formula & symmetry & system & theory & remark & result & lab value \\
\hline
rock-salt vanadium monoxide & Fm-3m & (110) biaxial strain, ε = -1.5% & DFT-PBEsol & - & volume 9.1 Å³ per atom & unstrained VO (Fm-3m): volume 8.57 Å³/atom (diffraction) \\
cubic Rb$_4$Br$_3$Cl & Im-3m & - & DFT (LDA) & doubtful: it includes the strain energy of another functional's geometry & formation energy -2.00 eV per atom & - \\